hexagonal FeS [P-6m2, hexagonal], at 12 GPa; LDA (remark: not the ground state; doubtful); volume: 11.0 Å3/atom [measured: FeS (P-62c) at ambient pressure: volume 15.10 Å³/atom (diffraction)]
CdSc2SnO6 [R3]; SevenNet-l3i5 (machine-learned potential); volume: 12.7 Å3/atom
trigonal Se [P3121], +3% shear strain between [11-20] and [0001]; r2SCAN+D3(BJ) (remark: doubtful: it relaxed to a cell whose proportions differ from the given one's by over 8%); electron effective mass: 0.22 m₀
rhombohedral KNaBeGeCl6 [R3, rhombohedral], -2% biaxial strain in the (0001) plane; r2SCAN; energy difference ΔE with respect to the unstrained lattice: 1.483 meV per atom; mean in-plane stress σ_∥ (positive = tensile): -0.384 GPa